formula, space group, case, method, remark, magnetic moment [μB/atom], experiment
Mn3SnO8, "P63mc, hexagonal", -, PBE+U, -, 0.75, -
Mn3FeCr8O16, "Cm, monoclinic", -, PBE+U, -, 0.04, -
Fe3SO6, "R3, rhombohedral", at a pressure of 5 GPa, r²SCAN, -, 0.40, -
Sb2RuAlO6, "C2/m, monoclinic", at a pressure of 12 GPa, GGA-PBEsol, -, 0.05, -
CrAl3O6, "R3, rhombohedral", -, r²SCAN, -, 0.30, -
L10 NiFe, "P4/mmm, tetragonal", -1.5% uniaxial deformation along [001], GGA-PBEsol, -, 1.64, "unstrained Fe0.5Ni0.5 (alloy, Fm-3m): saturation moment per atom 1.56 μB (single crystal, 300 K, disordered, volume magnetization)"
RuNi2Ga, "Fm-3m, cubic", -, LAK, -, 0.68, -
copper dichloride (CuCl2), -, "2D slab, uniaxial ΔL/L0 = -1.5% along the in-plane direction orthogonal to a shortest lattice vector", WC, doubtful, 0.04, -
BaSrVSnO6, "P3m1, trigonal", -, PBE+U, -, 0.10, -
FeCoNi2, "F-43m, cubic", -, GGA-PBE, -, 1.37, -
1T-vanadium(IV) telluride, "P-3m1, trigonal", -, LDA, -, 0.19, -
CeTi2Ga2Sb, P4mm, -, GGA-PBE, -, 0.15, -
EuNiIn4, "P21/m, monoclinic", -, PBE+U, -, 0.00, -
Cr3S4, -, "2D slab, with the lattice vectors of Cr3Se4", RPBE, -, 1.43, -
TiAg, "Pm-3m, cubic", -, LDA, -, 0.40, -
Co2Ni, "Cm, monoclinic", +1% uniaxial deformation along [001], r²SCAN, -, 1.45, -
Ti2Ta2Co5Ni, "P4mm, tetragonal", -1% uniaxial deformation along [001], GGA-PBEsol, -, 0.25, -
VCuI2F, C2/m, at 6 GPa, WC, -, 0.00, -
corundum V2O3, R-3c, -1% biaxial strain in the (10-10) plane, r²SCAN, "doubtful: the cells may be in different spin or electronic states, so their differences needn't come from the stated change", 0.51, -
ordered Mn2Ga0.5Al0.5B2, "Cmmm, orthorhombic", "+2% (010) biaxial strain, out-of-plane dimension fixed", GGA-PBEsol, -, 0.17, -
LiSbMn2O6, "P4mm, tetragonal", -, PBE+U, -, 0.60, -
Mg3Co2Ga, Fd-3m, -, GGA-PBE, -, 0.00, -
lithium cobalt(II) phosphate (LiCoPO4), "R-3, rhombohedral", -, rev-vdW-DF2, -, 0.43, "LiCoPO4 (olivine, orthorhombic, Pnma): saturation moment per atom 0.5143 μB (along b, pulsed-field magnetization)"
Bi2CoAlO6, "P4/mmm, tetragonal", -, GGA-PBE, doubtful, 0.01, -